{"formula": "NbS2", "sg": "P4_2/mnm, #136", "xc": "SevenNet-l3i5 (machine-learned potential)", "volume [Å³ per atom]": 21}
{"formula": "Sn2Ge3S2Te3", "sg": "Cm, #8", "xc": "PET-MAD-S 1.6 (machine-learned potential)", "shear modulus (Hill average) [GPa]": 19.15, "Young's modulus (Hill average) [GPa]": 47.01, "Poisson's ratio (Hill average)": 0.227, "longitudinal speed of sound in a polycrystal [km/s]": 3.143, "transverse speed of sound in a polycrystal [km/s]": 1.867, "elastic Debye temperature [K]": 204.5}
{"formula": "ordered Sc0.75Ga0.25N", "sg": "R-3m, #166", "case": "gallium-site mercury (HgGa), 1/4 substitution", "xc": "PBE", "lattice constant a [Å]": 3.204, "lattice constant c [Å]": 30.77, "mean distance from the doped site to its 6 nearest neighbours [Å]": 2.344, "change in volume per atom [%]": 2.762}
{"formula": "AlCuAg(100) surface", "sg": "I4mm, #107", "case": "11.0 Å thick film", "xc": "r2SCAN", "work function [eV]": 4.2}
{"formula": "TlVO3", "sg": "R-3", "xc": "PBEsol+U", "volume [Å³ per atom]": 23}
{"formula": "sillimanite (Al2SiO5)", "sg": "Pnma", "xc": "HSE06+D3(BJ)", "computed widest gap near the Fermi level [eV]": 7.102, "computed gap between filled and empty levels [eV]": 7.102, "experiment": "band gap = 9.1 eV (single crystal, XPS valence edge plus core-level electron energy loss onset)"}
{"formula": "ordered Hg0.25Zn0.75S(11-20) surface", "sg": "P3m1, #156", "case": "9.6 Å thick film", "xc": "PBEsol", "electron affinity [eV]": 4.1}
{"formula": "Ta3WN4", "sg": "Imm2", "xc": "MACE-MPA-0 (machine-learned potential)", "energy of formation [eV per atom]": -0.9}